Simulation summary

Cd₆STe₆Zn in Cm, +1% (100) biaxial strain | PET-OMat-S+D3(BJ) (machine-learned potential) | volume per atom: 33 Å3/atom
Cl₄IK₅ in R3̄m | vdW-DF-cx | volume per atom: 34 Å3/atom
rock salt NY in Fm3̄m | PBEsol | volume per atom: 14 Å3/atom; vs observed: volume 14.65 Å³/atom (diffraction)
beta-Ti3Au in Pm-3n | SCAN | volume per atom: 16 Å3/atom; vs observed: volume 16.54 Å³/atom (diffraction)
tetragonal GeS₂ in I4̄2d | PET-OMAD-S (machine-learned potential) | volume per atom: 23 Å3/atom; vs observed: volume 22.88 Å³/atom (diffraction)
BaHf₂O₆Sr in P4/mmm, +1.6% [100] uniaxial strain | PBEsol | volume per atom: 14 Å3/atom
Bi₂O₄RbTl in C2, -2% [100] uniaxial strain | MACE-MPA-0 (machine-learned potential) | volume per atom: 25 Å3/atom
AlAs₂In₂Sb in P3m1, under 2 GPa | PBE | volume per atom: 29 Å3/atom